B3 aluminum phosphide by DFT (PBEsol) -> volume 20 Å³/atom
gallium arsenide, under biaxial strain of +3% in the (111) plane by MS2 -> volume 24 Å³/atom; vs measured: unstrained GaAs (F-43m): volume 22.59 Å³/atom (diffraction)
KMgP (space group P4/nmm) by DFT (PBEsol) -> volume 25 Å³/atom
MoTi<sub>2</sub>N<sub>3</sub> (space group I4/mmm) by PET-OMAD-S (machine-learned potential) -> volume 10 Å³/atom
Sc<sub>3</sub>BTl (space group Pm-3m) by DFT (PBEsol) -> volume 20 Å³/atom; vs measured: volume 18.47 Å³/atom (diffraction)
MgAl (space group Fd-3m) by PET-OMat-S (machine-learned potential) -> volume 19 Å³/atom
AlGa<sub>3</sub>P<sub>4</sub> (space group P-43m) by DFT-LDA -> volume 20 Å³/atom
InI (space group Cmcm) by r2SCAN meta-GGA -> volume 38 Å³/atom; vs measured: volume 37.20 Å³/atom (diffraction)
AlB2-type zirconium diboride (space group P6/mmm) by r2SCAN meta-GGA -> volume 10 Å³/atom; vs measured: volume 10.18 Å³/atom (diffraction)
YLu3Ni4Sb4 (space group P-43m) by DFT (PBEsol) -> volume 20 Å³/atom
CsNaS (space group P4/nmm), external pressure of 1 GPa by PET-MAD-S 1.6 (machine-learned potential) -> volume 29 Å³/atom; vs measured: CsNaS (P4/nmm) at ambient pressure: volume 30.43 Å³/atom (diffraction)
AlRh (space group R-3m) by DFT (PBEsol) -> volume 13 Å³/atom
aluminum nitride, -2.25% uniaxial deformation along [11-20] by PET-OMAD-S (machine-learned potential) -> volume 10 Å³/atom; vs measured: unstrained AlN (P63mc): volume 10.43 Å³/atom (diffraction)
Pt (space group Fm-3m) by MS2 -> volume 15 Å³/atom; vs measured: volume 15.09 Å³/atom (diffraction)
ZrWN (space group P4/nmm) by r2SCAN meta-GGA -> volume 15 Å³/atom
ZrNbC (space group R3m) by DFT (PBE) -> volume 16 Å³/atom
AlPb<sub>3</sub> (space group Pm-3m) by PET-OMAD-S (machine-learned potential) -> volume 28 Å³/atom
L12 LaPd3 (space group Pm-3m) by DFT (PBE) -> volume 19 Å³/atom; vs measured: volume 18.89 Å³/atom (diffraction)
hexagonal close-packed lanthanum, external pressure of 8 GPa by r2SCAN meta-GGA -> volume 29 Å³/atom; vs measured: La (Fm-3m) at ambient pressure: volume 37.13 Å³/atom (diffraction)
Al2PAs (space group P-4m2), +2% biaxial strain in the (001) plane by PET-MAD-S 1.6 (machine-learned potential) -> volume 22 Å³/atom
cubic lithium sulfide, external pressure of 10 GPa by PET-OMAD-S (machine-learned potential) -> volume 13 Å³/atom; vs measured: Li2S (Fm-3m) at ambient pressure: volume 15.62 Å³/atom (diffraction)
rock-salt CaO (space group Fm-3m), at 16 GPa by r2SCAN meta-GGA -> volume 12 Å³/atom; vs measured: CaO (Fm-3m) at ambient pressure: volume 13.97 Å³/atom (293 K, diffraction)
2H-CuInO2 (space group P63/mmc) by revPBE -> volume 15 Å³/atom; vs measured: CuInO2 (R-3m): volume 13.60 Å³/atom (diffraction)
Si2GeC (space group P-4m2) by r2SCAN meta-GGA -> volume 15 Å³/atom